Computed values

Q: What does DFT (PBEsol) give for CsNbI₅Cl [P1]?
A: The ρ is 4.797 g cm⁻³, the mean nearest-neighbor separation is 2.770 angstrom, the a is 6.881 angstrom, the b is 6.917 angstrom, the unit cell dimension c is 6.927 angstrom and the average of the 11 shortest interatomic distances from the Cs site is 3.971 angstrom.

Q: What does r2SCAN+D3(BJ) give for Bi₂PTe₃ [Cm]?
A: The ρ is 7.201 g cm⁻³, the mean nearest-neighbor separation is 2.845 angstrom, the a is 49.52 angstrom, the b is 4.241 angstrom, the unit cell dimension c is 7.386 angstrom and the angle between the a and c axes of the conventional cell is 98.42 deg.

Q: What does DFT (r2SCAN) give for CoPtPdCu [F4̄3m]?
A: The ρ is 13.05 g cm⁻³, the mean nearest-neighbor separation is 2.597 angstrom, the a is 5.997 angstrom and the average of the 8 shortest interatomic distances from the Co site is 2.597 angstrom.

Q: What does DFT (r2SCAN) give for YCuZnGe₂ [I4mm]?
A: The ρ is 6.768 g cm⁻³, the mean nearest-neighbor separation is 2.534 angstrom, the a is 4.252 angstrom, the unit cell dimension c is 9.857 angstrom and the average of the 8 shortest interatomic distances from the Ge site is 2.751 angstrom.

Task: estimate the DFT (PBEsol) result for LiGeNO [Pmmn].
Answer: ρ 5.216 g cm⁻³, mean nearest-neighbor separation 1.983 angstrom, a 2.880 angstrom, b 4.033 angstrom, unit cell dimension c 6.006 angstrom and average of the 6 shortest interatomic distances from the Ge site 1.989 angstrom

Q: What does rev-vdW-DF2 give for Al₅H₉ [I4mm]?
A: The ρ is 0.954 g cm⁻³, the mean nearest-neighbor separation is 1.632 angstrom, the a is 8.978 angstrom, the unit cell dimension c is 6.221 angstrom and the d_avg (Al site to first-shell neighbours) is 1.580 angstrom.

Task: estimate the hybrid DFT (HSE06) result for LiGaS₂ [I4̄2d].
Answer: ρ 2.928 g cm⁻³, mean nearest-neighbor separation 2.319 angstrom, a 5.565 angstrom, unit cell dimension c 10.31 angstrom and average of the 4 shortest interatomic distances from the Li site 2.425 angstrom
When LiGaS2 (Pna21) is measured, the density is 2.94 g/cm³ (calculated X-ray density).

Q: What does rev-vdW-DF2 give for GaP₅ [C2/c] (pressure: 6 GPa)?
A: The ρ is 3.955 g cm⁻³, the mean nearest-neighbor separation is 2.316 angstrom and the d_avg (P site to first-shell neighbours) is 2.935 angstrom.

Task: estimate the DFT (r2SCAN) result for Cu₈Ga [I4/mmm].
Answer: ρ 9.046 g cm⁻³, mean nearest-neighbor separation 2.526 angstrom, a 7.629 angstrom, unit cell dimension c 3.647 angstrom and average of the 12 shortest interatomic distances from the Cu site 2.553 angstrom

Q: What does hybrid DFT (HSE06) give for Y₃Sc₂AlN₆ [Pmm2]?
A: The ρ is 5.171 g cm⁻³, the mean nearest-neighbor separation is 2.259 angstrom, the a is 3.253 angstrom, the b is 4.705 angstrom, the unit cell dimension c is 9.814 angstrom and the average of the 6 shortest interatomic distances from the Al site is 2.241 angstrom.

Task: estimate the r2SCAN+D3(BJ) result for SiH₃BrClF [Pnma].
Answer: ρ 2.159 g cm⁻³, mean nearest-neighbor separation 1.688 angstrom, a 9.612 angstrom, b 6.867 angstrom, unit cell dimension c 7.713 angstrom and average of the 3 shortest interatomic distances from the Si site 1.474 angstrom

Task: estimate the DFT (PBEsol) result for CeRu2Si2 [I4/mmm].
Answer: ρ 7.989 g cm⁻³, mean nearest-neighbor separation 2.530 angstrom, a 4.155 angstrom, unit cell dimension c 9.595 angstrom and average of the 16 shortest interatomic distances from the Ce site 3.185 angstrom
Experiment gives CeRu2Si2 (I4/mmm) a = 4.185, c = 9.794 Å (diffraction).

Task: estimate the DFT (r2SCAN) result for IrAlO₄ [Cmmm].
Answer: ρ 7.923 g cm⁻³ and mean nearest-neighbor separation 1.909 angstrom

Q: What does DFT (r2SCAN) give for Cr₂Co₈In₅Ga [I4/mmm]?
A: The ρ is 9.243 g cm⁻³, the mean nearest-neighbor separation is 2.570 angstrom, the a is 4.231 angstrom, the unit cell dimension c is 24.48 angstrom and the average of the 8 shortest interatomic distances from the Cr site is 2.485 angstrom.

Task: estimate the DFT (r2SCAN) result for ScSn2TaO6 [P4/mmm].
Answer: ρ 6.976 g cm⁻³, mean nearest-neighbor separation 2.135 angstrom, a 4.039 angstrom, unit cell dimension c 8.163 angstrom and average of the 12 shortest interatomic distances from the Sn site 2.878 angstrom

Task: estimate the DFT (r2SCAN) result for WMoO₅ [Pmma].
Answer: ρ 7.112 g cm⁻³, mean nearest-neighbor separation 1.897 angstrom, a 7.358 angstrom, b 3.775 angstrom, unit cell dimension c 6.048 angstrom and average of the 6 shortest interatomic distances from the W site 1.927 angstrom